Computed values

At the PBE+D3(BJ) level, trigonal MoSnSe4 (#164) shows a volume of 22.0 Å³ per atom.

According to PBE+U, NiZn2V6O18 (P-1) has a volume of 11.7 Å³ per atom.

According to MACE-MPA-0 (machine-learned potential), Al3As2Sb (I-4m2) has a volume of 25.3 Å³ per atom.

According to r²SCAN, hexagonal ordered Si0.5Ge0.5 (#194) has a mean Fermi velocity of 12.21 10⁵ m/s.

According to r2SCAN+D3(BJ), monoclinic VSe4 (#15) has a density of 5.147 g/cm³, a mean distance to the nearest neighbour of 2.342 Å, a lattice constant a of 13.28 Å, a lattice constant b of 10.79 Å, a lattice constant c of 7.068 Å and a β of the conventional cell of 110.8 °.

At the PBE level, orthorhombic TaLaN2O (#69) (uniaxial strain ε = -2% along [010]) (remark: doubtful) shows a hole mass (harmonic mean over directions) of 0.326 m_e.

At the RPBE+D3 level, wurtzite cadmium telluride shows a calculated band gap of 0.91 eV. Experiment gives CdTe (P63mc) a band gap of 1.47 eV (film, UV-Vis absorption).

At the PET-OMat-S (machine-learned potential) level, monoclinic Pd3Ni4Pt4Si5 (#6) (shear strain of +1.5% between the [010] and [001] directions) shows an energy relative to the unstrained cell of 0.637 meV/atom and a shear stress of 0.968 GPa.

At the r²SCAN level, tetragonal SiWO5 (#107) (under 20 GPa) shows a calculated band gap of 2.10 eV.

At the AM05 level, hexagonal GaAuSc (#186) shows a density of states within about 0.2 eV of the Fermi level of 0.682 states/eV per atom.

At the PBE level, ScNbO4 (P-4m2) shows a volume of 10.8 Å³ per atom.

According to PBE, CsTlBr3 (Pm-3m) has a volume of 40.4 Å³ per atom.